Calculated properties

According to the Boltzmann equation for a metal (r2SCAN, scaled by Ziman's formula, with PBEsol's spin-orbit correction), PtAg2 (#164) has a phonon-limited resistivity at 77 K by Ziman's formula in r2SCAN, with any correction for spin-orbit coupling of 0.83 μΩ cm.

According to r²SCAN, the (21-30) surface of β-USi2 (P6/mmm) has a surface energy of 1.17 J/m2.

At the strained cells' stresses (r2SCAN) level, Cu2InGaO4 (#164) shows a longitudinal modulus, as AMSET was given it of 215 GPa.

At the HSE06 level, EuBr2 (#225) shows a theoretical band gap of 3.57 eV.

At the phonons alone in r2SCAN, at 300 K level, Zr8Al (#139) shows a mean free path of electrons at 300 K in r2SCAN, with any correction for spin-orbit coupling of 1.8 nm and a phonon-limited resistivity at 300 K in r2SCAN, with any correction for spin-orbit coupling of 96.50 μΩ cm.

At the r²SCAN level, NaSCN (#62) shows a volume of 18.8 Å³/atom. When NaSCN (Pnma) is measured, the volume is 19.36 Å³/atom (diffraction).

At the r²SCAN level, Ba5Cr5O14 (#164) shows a formation energy of -2.71 eV/atom.

At the r²SCAN level, Li4Ba3As4 (#71) shows a formation energy of -1.12 eV/atom.